Calculated properties

hybrid DFT (HSE06) run on cristobalite-type NOP [I212121, No. 24] finished: phonon thermal conductivity in the direction of highest conductivity at 300 K from HSE06 Boltzmann transport calculations = 52.98 W/(m K)
hybrid DFT (HSE06) run on CdMg2S4Zn [I-42m, No. 121], temperature: 300 finished: phonon thermal conductivity in the direction of highest conductivity at 300 K from HSE06 Boltzmann transport calculations = 11.53 W/(m K), average lattice thermal conductivity without isotope scattering at 300 K from the Boltzmann transport equation using HSE06 = 10.89 W/(m K), Γ_4ph/Γ_total of heat-carrying modes (300 K, BTE, HSE06) = 9.8 %, thermal-conductivity-weighted median phonon mean free path at 300 K from HSE06 BTE calculations = 143.0 nm, BTE-calculated a-axis lattice thermal conductivity κ_L at T = 300 K at the HSE06 level = 11.53 W/(m K), b-axis lattice thermal conductivity at 300 K (HSE06, phonon BTE) = 11.53 W/(m K)
hybrid DFT (HSE06) run on Ba2InSe5Y [Cmc21, No. 36], temperature: 300 finished: phonon thermal conductivity in the direction of highest conductivity at 300 K from HSE06 Boltzmann transport calculations = 2.39 W/(m K), average lattice thermal conductivity without isotope scattering at 300 K from the Boltzmann transport equation using HSE06 = 1.39 W/(m K), Γ_4ph/Γ_total of heat-carrying modes (300 K, BTE, HSE06) = 8.5 %, thermal-conductivity-weighted median phonon mean free path at 300 K from HSE06 BTE calculations = 17.7 nm, BTE-calculated a-axis lattice thermal conductivity κ_L at T = 300 K at the HSE06 level = 2.39 W/(m K), b-axis lattice thermal conductivity at 300 K (HSE06, phonon BTE) = 0.74 W/(m K)
hybrid DFT (HSE06) run on Mg2ZnS3 [Cc] finished: phonon thermal conductivity in the direction of highest conductivity at 300 K from HSE06 Boltzmann transport calculations = 13.96 W/(m K)
hybrid DFT (HSE06) run on CdGa4Sb4Se [R3m] finished: phonon thermal conductivity in the direction of highest conductivity at 300 K from HSE06 Boltzmann transport calculations = 13.18 W/(m K)
hybrid DFT (HSE06) run on Cu2NiO5Si [C2/m, No. 12], temperature: 300 (remark: without scattering by spins) finished: phonon thermal conductivity in the direction of highest conductivity at 300 K from HSE06 Boltzmann transport calculations = 7.23 W/(m K), average lattice thermal conductivity without isotope scattering at 300 K from the Boltzmann transport equation using HSE06 = 4.89 W/(m K), BTE-calculated a-axis lattice thermal conductivity κ_L at T = 300 K at the HSE06 level = 5.18 W/(m K), b-axis lattice thermal conductivity at 300 K (HSE06, phonon BTE) = 4.20 W/(m K), lattice thermal conductivity along the c axis at 300 K (BTE, HSE06) = 6.92 W/(m K)
hybrid DFT (HSE06) run on As4Fe [C2221, No. 20], temperature: 300 finished: phonon thermal conductivity in the direction of highest conductivity at 300 K from HSE06 Boltzmann transport calculations = 17.05 W/(m K), average lattice thermal conductivity without isotope scattering at 300 K from the Boltzmann transport equation using HSE06 = 14.79 W/(m K), Γ_4ph/Γ_total of heat-carrying modes (300 K, BTE, HSE06) = 2.6 %, thermal-conductivity-weighted median phonon mean free path at 300 K from HSE06 BTE calculations = 79.3 nm, BTE-calculated a-axis lattice thermal conductivity κ_L at T = 300 K at the HSE06 level = 17.05 W/(m K), b-axis lattice thermal conductivity at 300 K (HSE06, phonon BTE) = 14.07 W/(m K)
hybrid DFT (HSE06) run on Cu2Mg(PO4)2 [P-1], temperature: 300 (remark: without scattering by spins) finished: phonon thermal conductivity in the direction of highest conductivity at 300 K from HSE06 Boltzmann transport calculations = 4.02 W/(m K), average lattice thermal conductivity without isotope scattering at 300 K from the Boltzmann transport equation using HSE06 = 2.75 W/(m K), BTE-calculated a-axis lattice thermal conductivity κ_L at T = 300 K at the HSE06 level = 3.49 W/(m K), b-axis lattice thermal conductivity at 300 K (HSE06, phonon BTE) = 2.59 W/(m K), lattice thermal conductivity along the c axis at 300 K (BTE, HSE06) = 2.76 W/(m K)
hybrid DFT (HSE06) run on BaCu2O2 [I41/amd, No. 141] finished: phonon thermal conductivity in the direction of highest conductivity at 300 K from HSE06 Boltzmann transport calculations = 2.85 W/(m K)
hybrid DFT (HSE06) run on kesterite-type Ag2GeS4Zn, temperature: 300 finished: phonon thermal conductivity in the direction of highest conductivity at 300 K from HSE06 Boltzmann transport calculations = 1.15 W/(m K), average lattice thermal conductivity without isotope scattering at 300 K from the Boltzmann transport equation using HSE06 = 1.10 W/(m K), Γ_4ph/Γ_total of heat-carrying modes (300 K, BTE, HSE06) = 29.7 %, thermal-conductivity-weighted median phonon mean free path at 300 K from HSE06 BTE calculations = 32.9 nm, BTE-calculated a-axis lattice thermal conductivity κ_L at T = 300 K at the HSE06 level = 1.15 W/(m K), b-axis lattice thermal conductivity at 300 K (HSE06, phonon BTE) = 1.15 W/(m K)
hybrid DFT (HSE06) run on O26Si4Sr3Ta6 [P-62m, No. 189], temperature: 300 finished: phonon thermal conductivity in the direction of highest conductivity at 300 K from HSE06 Boltzmann transport calculations = 2.07 W/(m K), average lattice thermal conductivity without isotope scattering at 300 K from the Boltzmann transport equation using HSE06 = 1.42 W/(m K), Γ_4ph/Γ_total of heat-carrying modes (300 K, BTE, HSE06) = 17.0 %, thermal-conductivity-weighted median phonon mean free path at 300 K from HSE06 BTE calculations = 1.2 nm, BTE-calculated a-axis lattice thermal conductivity κ_L at T = 300 K at the HSE06 level = 1.05 W/(m K), b-axis lattice thermal conductivity at 300 K (HSE06, phonon BTE) = 1.05 W/(m K)
hybrid DFT (HSE06) run on Cu2S4SnZn [I-4, No. 82], temperature: 300 finished: phonon thermal conductivity in the direction of highest conductivity at 300 K from HSE06 Boltzmann transport calculations = 9.04 W/(m K), average lattice thermal conductivity without isotope scattering at 300 K from the Boltzmann transport equation using HSE06 = 8.65 W/(m K), Γ_4ph/Γ_total of heat-carrying modes (300 K, BTE, HSE06) = 17.4 %, thermal-conductivity-weighted median phonon mean free path at 300 K from HSE06 BTE calculations = 257.1 nm, BTE-calculated a-axis lattice thermal conductivity κ_L at T = 300 K at the HSE06 level = 8.35 W/(m K), b-axis lattice thermal conductivity at 300 K (HSE06, phonon BTE) = 8.35 W/(m K) [observed: thermal conductivity = 5.1 W/(m K) (single crystal, 295 K, 3-omega method)]
hybrid DFT (HSE06) run on BeSe2Zn [I-42d, No. 122] finished: phonon thermal conductivity in the direction of highest conductivity at 300 K from HSE06 Boltzmann transport calculations = 18.18 W/(m K)
hybrid DFT (HSE06) run on Mg3SSe2 [P-3m1, No. 164], temperature: 300 finished: phonon thermal conductivity in the direction of highest conductivity at 300 K from HSE06 Boltzmann transport calculations = 4.39 W/(m K), average lattice thermal conductivity without isotope scattering at 300 K from the Boltzmann transport equation using HSE06 = 4.41 W/(m K), Γ_4ph/Γ_total of heat-carrying modes (300 K, BTE, HSE06) = 11.1 %, thermal-conductivity-weighted median phonon mean free path at 300 K from HSE06 BTE calculations = 17.1 nm, BTE-calculated a-axis lattice thermal conductivity κ_L at T = 300 K at the HSE06 level = 4.39 W/(m K), b-axis lattice thermal conductivity at 300 K (HSE06, phonon BTE) = 4.39 W/(m K)
hybrid DFT (HSE06) run on ordered Cd0.8Zn0.2Te [R3m, No. 160] finished: phonon thermal conductivity in the direction of highest conductivity at 300 K from HSE06 Boltzmann transport calculations = 4.62 W/(m K), increase in lattice thermal conductivity on isotopic purification at 300 K (HSE06) = 1.4 %
hybrid DFT (HSE06) run on In3Ru [P42/mnm, No. 136] finished: phonon thermal conductivity in the direction of highest conductivity at 300 K from HSE06 Boltzmann transport calculations = 4.54 W/(m K)